RhPtZnGa (Pmmm, no. 47) by DFT-r2SCAN => rhodium 4d occupation number per atom 8.6, normalized first moment of the occupied Rh 4d projected density of states about E$_{F}$ -2.59 eV, platinum 5d occupation number per atom 9.1, normalized first moment of the occupied Pt 5d projected density of states about E$_{F}$ -3.78 eV, zinc 3d occupation number per atom 10, normalized first moment of the occupied Zn 3d projected density of states about E$_{F}$ -7.49 eV
NbCo$_{2}$Pd (P4/mmm, no. 123) by DFT-r2SCAN => R(450 nm) 69 %, R(550 nm) 67 %, R(633 nm) 67 %, R(650 nm) 67 %
eulytite (Bi$_{4}$Si$_{3}$O$_{12}$) by GW (G₀W₀@r2SCAN) => calculated E$_{g}$ 6.15 eV [expt.: optical gap = 4.35 eV (single crystal, transmission cut-off wavelength)]
NaRhCl$_{4}$ (C2/c, no. 15) by r2SCAN+rVV10 => average Bader charge of Na 0.88 e, average Bader charge of Rh 1.02 e, average Bader charge of Cl -0.48 e
V$_{5}$FeRu$_{6}$ (Cmmm, no. 65) by DFT-r2SCAN => magnetic moment per atom 0.11 μB per atom
AuSn4As3 (R3m) by r2SCAN+rVV10 => width of the photon-energy range with hyperbolic dispersion 0.16 eV, mean imaginary dielectric constant ε₂ due to interband transitions at wavelengths of 800 to 2500 nm 15
Sc$_{2}$RhGa$_{8}$ (P4/mmm, no. 123) by DFT-r2SCAN => R(450 nm) 62 %, R(550 nm) 62 %, R(633 nm) 63 %, R(650 nm) 62 %
MnPdPt$_{2}$ (P4/mmm, no. 123) by DFT-r2SCAN => CIE L* 81, CIELAB red-green coordinate a* 0.00, colour coordinate b* -3, C* (CIELAB color) 3
MgRuZn3 (P2/m) by DFT-r2SCAN => mean atoms-in-molecules (AIM) basin volume for Mg 5.4 Å^3, mean atoms-in-molecules (AIM) basin volume for Ru 20.9 Å^3, mean atoms-in-molecules (AIM) basin volume for Zn 15.4 Å^3
ScZrIr$_{6}$ (P4/mmm, no. 123) by DFT-r2SCAN => width of the photon-energy range with hyperbolic dispersion 0.00 eV, mean imaginary dielectric constant ε₂ due to interband transitions at wavelengths of 800 to 2500 nm 48
SrCaGa$_{2}$Si$_{2}$ (P6$_{3}$/mmc, no. 194) by DFT-r2SCAN => mean imaginary dielectric constant ε₂ due to interband transitions at wavelengths of 800 to 2500 nm 9.8
WCo$_{5}$Al$_{4}$ (P4/mmm, no. 123) by DFT-r2SCAN => mean atoms-in-molecules (AIM) basin volume for W 14.8 Å^3, mean atoms-in-molecules (AIM) basin volume for Co 16.6 Å^3, mean atoms-in-molecules (AIM) basin volume for Al 5.0 Å^3
Rb$_{2}$Zn$_{3}$S$_{4}$ (Ibam, no. 72) by r2SCAN shifted to the HSE06 gap => lowest photon energy with direct absorption coefficient α$_{dir}$ ≥ 1 μm⁻¹ 3.87 eV, calculated E$_{onset}$ − E$_{g}$ 0.04 eV, lowest photon energy with direct absorption coefficient α$_{dir}$ ≥ 10 μm⁻¹ 4.83 eV, direct absorption coefficient at 589 nm 0.00 per μm, ideal solar cell efficiency for a 0.5 μm thick absorber with direct absorption only 0.1 %
Ca$_{2}$AlGe (Amm2, no. 38) by DFT-r2SCAN => R(450 nm) 44 %, R(550 nm) 45 %, R(633 nm) 51 %, R(650 nm) 51 %
CdZn3Se4 (Amm2) by r2SCAN+rVV10 shifted to the HSE06 gap => refractive index along the a axis at 589 nm 2.75, real part of the refractive index for E ∥ b at 589 nm 2.76, refractive index along the c axis at 589 nm 2.74
BaSrAuGe$_{3}$ (Fmmm, no. 69) by DFT-r2SCAN => R(450 nm) 41 %, R(550 nm) 43 %, R(633 nm) 43 %, R(650 nm) 42 %